Computed values

Sb (Pm-3m), at 3 GPa by PET-OMAD-S (machine-learned potential) -> mean atomic volume 27.4 A^3/atom; vs lab value: Sb (Pm-3m) at ambient pressure: volume 31.55 Å³/atom (diffraction)
Pb3HfTi2O9 (Cmmm, no. 65) by PBEsol -> ΔEf -2.42 eV per atom